Computed values

Calculations on monoclinic calcium indium oxide CaIn2O4 in P21/m with M05 yield a computed smallest direct gap of 4.588 eV. Experiment gives CaIn2O4 (orthorhombic, Pnma) a band gap of 3.88 eV (powder, diffuse reflectance). Calculations on orthorhombic B5P2As2Sb in Imm2 with r2SCAN0+SOC yield a computed smallest direct gap of 2.041 eV. Calculations on HgS in Pmmn with HSE06 yield a computed smallest direct gap of 0.678 eV. Measurements on HgS (P3221) find a band gap of 2.0 eV. Calculations on monoclinic La2Al2TeSe3 in Pm with BLYP yield a computed smallest direct gap of 0.739 eV. Calculations on In2PAs in P3m1 with AM05 (remark: doubtful: the gap is so narrow that the bands may be crossed or inverted) yield a computed smallest direct gap of 0.110 eV. Calculations on orthorhombic Mg2ZnCdPt2O8 in Imm2 with PBEsol yield a computed smallest direct gap of 0.938 eV. With GW (G0W0 from r2SCAN), we obtain for In4AlAs5 in I-4m2 (on the lattice of In4AlP5) a computed smallest direct gap of 1.452 eV. Calculations on Ga3BP4 in P-4m2 with DSH yield a computed smallest direct gap of 1.496 eV. Calculations on monoclinic copper aluminum telluride CuAlTe2 in Pm (at 0.5 gigapascals) with r2SCAN+D3(BJ)-ATM+SOC yield a computed smallest direct gap of 0.986 eV. When CuAlTe2 (I-42d) at ambient pressure is measured, the band gap is 2.06 eV. Calculations on orthorhombic calcium zinc hafnium oxide CaZnHf2O6 in Imm2 with GW (G0W0 from PBEsol) yield a computed smallest direct gap of 4.776 eV. Calculations on half-Heusler ZrPdGe in F-43m with HSE06 yield a computed smallest direct gap of 1.717 eV. With HSE06, we obtain for YSc2InN4 in P4/mmm (+2% biaxial strain in the (001) plane) a computed smallest direct gap of 1.128 eV. With sX-LDA, we obtain for rhombohedral magnesium cadmium zinc oxide MgCd2ZnO4 in R3m a computed smallest direct gap of 1.383 eV. Calculations on orthorhombic LiH2I in Pmmn with PBEsol0 yield a computed smallest direct gap of 6.225 eV. With r2SCAN, we obtain for ZnPbF6 in R-3 (+3% uniaxial strain along [1-100], other dimensions held) a computed smallest direct gap of 2.513 eV. Calculations on rhombohedral AlB4N5 in R3m (at 15 gigapascals) with PBEsol yield a computed smallest direct gap of 3.635 eV. Calculations on monoclinic indium aluminum nitride In3AlN4 in Pm with revPBE0 yield a computed smallest direct gap of 2.119 eV. Calculations on tetragonal rubidium sodium lithium selenide RbNaLi2Se2 in P4mm (fixed RbNaLi2S2 cell) with DD-PBE0 yield a computed smallest direct gap of 3.697 eV. With HSE06, we obtain for tetragonal lithium gallium telluride LiGaTe2 in I4/mcm a computed smallest direct gap of 0.781 eV. In the lab, LiGaTe2 (I-42d) shows a band gap of 2.41 eV. With LDA, we obtain for orthorhombic magnesium cadmium mercury telluride Mg2Cd2HgTe5 in Imm2 (+1.6% isotropic strain within the (100) plane) a computed smallest direct gap of 0.675 eV. With HISS, we obtain for cubic barium strontium oxide BaSr3O4 in Pm-3m a computed smallest direct gap of 4.566 eV. Calculations on Ba4Li3AgAs4 in Imm2 (on the lattice of Ba4Li3AgP4) with LDA yield a computed smallest direct gap of 0.691 eV. Calculations on tetragonal SrLa2S2F4 in I4/mmm (+0.5% isotropic strain within the (001) plane) with GW (G0W0 from HSE06) yield a computed smallest direct gap of 3.675 eV. Calculations on monoclinic Ba4Tl3InBi4 intermetallic in Cm (fixed Ba4Tl3InSb4 cell) with HSE06 yield a computed smallest direct gap of 1.139 eV.